DFT results

In2PAs in Cm, monoclinic, uniaxially strained by +2% along [100], zero transverse strain; GGA-PBE; mean distance to the nearest neighbour 2.630 Å; shortest distance from P to its first shell of neighbours 2.598 Å; longest distance from P to its first shell of neighbours 2.630 Å
Cd4Se3Te in P3m1, trigonal, uniaxially strained by +1.5% along [0001]; bond-order (force field); lowest optical phonon at the zone centre (negative if imaginary) 37.28 cm⁻¹
HfSnO2 in P321, trigonal; CHGNet 0.3.0 (machine-learned potential) (remark: doubtful: it relaxed to a cell whose proportions differ from the given one's by over 8%); lowest optical phonon at the zone centre (negative if imaginary) -181.7 cm⁻¹
ScAlO3 in R3c, rhombohedral, external pressure of 2.5 GPa; DFT-LDA; volume 9.3 Å³/atom [observed: ScAlO3 (Pnma) at ambient pressure: volume = 9.30 Å³/atom (293 K, diffraction)]
beta-tin Ge; GGA-PBEsol; density of states within about 0.2 eV of the Fermi level 0.390 states/eV per atom; mean Fermi velocity 13.80 10⁵ m/s
Ti2S3Te in P3m1, on the lattice of Mo2S3Te; vdW-DF-cx; largest spin moment on one atom 0.006 μB
cubic perovskite CsMgF3; HSE06@PBE; theoretical band gap 9.05 eV
NaMgHBr2 in Pmmm, orthorhombic; r²SCAN; electron effective mass 0.38 m_e